Simulation summary

tetragonal AlCu [#123], biaxial ε_∥ = +2.25%, (001) plane / PBEsol (remark: doubtful) / E_strained − E_unstrained: 6.163 meV atom⁻¹
orthorhombic ZrTiSi2 [#65] / WC (remark: doubtful) / density of electronic states g(E) within roughly 0.2 eV on either side of the Fermi level: 0.518 states/eV per atom
LiMnAs [P4/nmm], +2% uniaxial strain along [110] / PET-OMat-S (machine-learned potential) / E_strained − E_unstrained: 2.574 meV atom⁻¹ / uniaxial normal stress (compression negative): 2.669 GPa
rhombohedral Mn2O3 [#167], ferromagnetic (10-10) planes stacked antiferromagnetically / PBEsol / total energy relative to the ferromagnetically initialized calculation: 25.53 meV per Mn atom
tetragonal YCuAs2 [#129] / PBE / atomic volume: 19 A^3/atom [measured: volume = 18.67 Å³/atom (293 K, diffraction)]
monoclinic HfTiO4 [#13] / PBEsol / E_form: -3.4 eV per atom [measured: HfTiO4 (orthorhombic alpha-PbO2 type, disordered, Pbcn): formation enthalpy = -2034 kJ/mol (powder, 298 K, oxide-melt solution calorimetry with tabulated oxide enthalpies)]
tetragonal LaCr2Cu4 [#140] / PBE / E_form: 0.2 eV per atom
cubic Pd2Si [#225] / PBE (remark: without LO-TO splitting) / highest optical phonon frequency at Γ: 305 1/cm